Computed values

1. NaHClBr [Cm], +1.5% biaxial strain in the (100) plane, other dimensions held: r2SCAN (remark: doubtful: two programs disagree under PBEsol; without LO-TO splitting) ω_max(Γ) 1476 1/cm
2. Bi3O2S3 [#139]: PET-OMAD-S+D3(BJ) (machine-learned potential) (remark: without LO-TO splitting) ω_max(Γ) 527 1/cm
3. Ba2Nb2O7 [#12], under uniaxial strain of -3% in the [010] direction: r2SCAN (remark: without LO-TO splitting) ω_max(Γ) 888 1/cm
4. B8CaNb2Zr [#71]: PBEsol (remark: without LO-TO splitting) ω_max(Γ) 798 1/cm
5. CaAgZn2 [R-3m]: PET-OMat-S (machine-learned potential) (remark: without LO-TO splitting) ω_max(Γ) 182 1/cm
6. copper(II) oxide [#216], under uniaxial strain of -1.2% in the [110] direction: r2SCAN (remark: without LO-TO splitting) ω_max(Γ) 323 1/cm [experimental value: unstrained CuO (monoclinic (tenorite), C2/c): highest zone-centre phonon = 625 cm⁻¹ (powder, 300 K, Raman spectroscopy)]
7. S3Sc2Y [#164]: WC (remark: without LO-TO splitting) ω_max(Γ) 320 1/cm
8. GeSiC2 [P-6m2], +0.5% uniaxial strain along [1-100]: rev-vdW-DF2 (remark: without LO-TO splitting) ω_max(Γ) 905 1/cm
9. Cl2HfI4K2 [#12]: SevenNet-0 (machine-learned potential) (remark: without LO-TO splitting) ω_max(Γ) 283 1/cm
10. lithium metazirconate [#65]: WC (remark: without LO-TO splitting) ω_max(Γ) 629 1/cm
11. CuAu-ordered CuGaS2 [P-4m2]: r2SCAN (remark: without LO-TO splitting) ω_max(Γ) 340 1/cm [experimental value: CuGaS2 (chalcopyrite, I-42d): highest zone-centre phonon = 372 cm⁻¹ (Raman spectroscopy)]
12. AgPtTi [#107], keeping the TiNiAg lattice: PBEsol (remark: without LO-TO splitting) ω_max(Γ) 282 1/cm
13. CuMgSrZn [#160]: HSE06 (remark: without LO-TO splitting) ω_max(Γ) 279 1/cm
14. 1T-titanium ditelluride [#164], under uniaxial strain of +1.5% in the [1-100] direction: rev-vdW-DF2 (remark: without LO-TO splitting) ω_max(Γ) 265 1/cm
15. MgSc2Se4 [I-42m]: r2SCAN (remark: without LO-TO splitting) ω_max(Γ) 299 1/cm
16. beta-gallium(II) sulfide [#194], under +3.38% shear between [1-100] and [11-20]: HSE06+D3 (remark: without LO-TO splitting) ω_max(Γ) 368 1/cm [experimental value: unstrained GaS (layered hexagonal, P63/mmc): highest zone-centre phonon = 359 cm⁻¹ (Raman spectroscopy)]
17. S8Sn3Zr [#166]: HSE06+D3(BJ) (remark: without LO-TO splitting) ω_max(Γ) 357 1/cm
18. La3In2 [Immm], -3.6% biaxial strain in the (010) plane, other dimensions held: PET-OMAD-S (machine-learned potential) (remark: without LO-TO splitting) ω_max(Γ) 172 1/cm
19. AlBa2O6Ru [#225], under +3% shear between [110] and [001]: HSE12 (remark: not the ground state; without LO-TO splitting) ω_max(Γ) 763 1/cm
20. BaScAuTe3 [P21/m]: PET-OMAD-S (machine-learned potential) (remark: without LO-TO splitting) ω_max(Γ) 227 1/cm
21. TiRu2 [Fd-3m]: PBEsol (remark: without LO-TO splitting) ω_max(Γ) 330 1/cm
22. Al3In3NP5 [#156], 1.5 GPa: PET-OMat-S (machine-learned potential) (remark: without LO-TO splitting) ω_max(Γ) 506 1/cm
23. RbKTe5 [Cm]: r2SCAN (remark: without LO-TO splitting) ω_max(Γ) 166 1/cm
24. MgIn2Se4 [I-42m], +1.6% biaxial strain in the (110) plane: WC (remark: without LO-TO splitting) ω_max(Γ) 277 1/cm